Simulation summary

RuBi6O12 (R-3) was studied in PBEsol+DMFT, where its calculated band-gap energy equals 0.0 eV.
Within HSE06 hybrid DFT, CuPS3 (P42/mnm) (at 1 GPa) is found to have a cell volume per atom of 21 Å^3/atom.
ordered ScSe$_{0.2}$S$_{0.8}$ (Immm) (under uniaxial strain of -1.5% in the [100] direction) was studied in HSEsol, where its calculated band-gap energy equals 0.0 eV.
O1-nickel dioxide (P-3m1) (under uniaxial strain of +3% in the [0001] direction) was studied in PBEsol+DMFT, where its largest persistent d-electron local moment in the paramagnet equals 0.019 Bohr magnetons and its max. instantaneous d moment equals 1.191 Bohr magnetons.
Ni$_{12}$Pt$_{3}$Fe (P4/mmm) (pressure: 8 GPa) was studied in r2SCAN meta-GGA, where its cell volume per atom equals 11 Å^3/atom.
Within r2SCAN meta-GGA, AlCuLuBaO$_{5}$ (P4mm) is found to have a N(E) within ~0.2 eV of E$_{F}$ of 0.079 states/eV per atom.
MnBa$_{2}$P$_{2}$O$_{8}$ (C2/m) (biaxially strained by -0.8% in the (001) plane) was studied in HSE06 hybrid DFT (remark: doubtful), where its hole effective mass (harmonic mean over directions) equals 1.773 m₀.
WRh$_{2}$MnO$_{8}$ (P2/m) was studied in MACE-MPA-0 (machine-learned potential), where its shear modulus (VRH average) equals 56.68 GPa, its E$_{Hill}$ equals 153.1 GPa, its VRH Poisson's ratio equals 0.350, its polycrystalline longitudinal sound velocity equals 5.933 km s⁻¹, its polycrystalline transverse sound velocity equals 2.848 km s⁻¹ and its θ$_{D}$^el equals 424.4 K.
Within DFT-LDA, NiAg (P4/mmm) (remark: doubtful: it includes the strain energy of another functional's geometry) is found to have a formation energy of 0.3 eV per atom.
Al2In2NPAs2 (C2) was studied in r2SCAN meta-GGA, where its N(E) within ~0.4 eV of E$_{F}$ equals 0.054 states/eV per atom and its E − E(Pmm2 ordering) equals -42.86 meV atom⁻¹.
CdYbLi (P-6m2) (under uniaxial strain of -4.5% in the [11-20] direction) was studied in HSE06 hybrid DFT, where its N(E) within ~0.2 eV of E$_{F}$ equals 0.539 states/eV per atom.
Within CHGNet 0.3.0+D3(BJ) (machine-learned potential), VS$_{2}$H (R3m) (under uniaxial strain of +3% in the [1-100] direction) (remark: doubtful: it relaxed to a cell whose proportions differ from the given one's by over 8%) is found to have a cell volume per atom of 12 Å^3/atom.
Within HISS, Co$_{2}$CaAs$_{2}$ (I4/mmm) is found to have a N(E) within ~0.2 eV of E$_{F}$ of 0.262 states/eV per atom, a spin polarization near E$_{F}$ of 12.78 % and a maximum local spin moment of 1.008 Bohr magnetons. As measured, it has an ordered moment of 0.37 μB (for Co, 10 K, saturation magnetisation).
Within HSE06 hybrid DFT, SnHf$_{3}$Cd$_{4}$O$_{12}$ (P-1) (under uniaxial strain of +3% in the [001] direction, other dimensions fixed) is found to have a strong-absorption onset (α = 10 μm⁻¹) of 4.757 eV, a 589 nm reflectivity of 12.12 %, an optical constant n at 589 nm of 2.068, an optical extinction coefficient at a wavelength of 589 nm of 0.000, an optical constant n at 193 nm of 2.566 and an optical extinction coefficient at a wavelength of 193 nm of 0.498.
Co$_{2}$Fe$_{13}$ (C2/m) was studied in EAM (force field), where its frequency of the lowest Γ-point optical mode (negative values denote imaginary frequencies) equals 118.1 cm^-1.
ludlockite Fe$_{4}$PbAs$_{10}$O$_{22}$ (biaxially strained by -0.5% in the (001) plane) was studied in HSE06 hybrid DFT (remark: not the ground state), where its calculated band-gap energy equals 2.5 eV.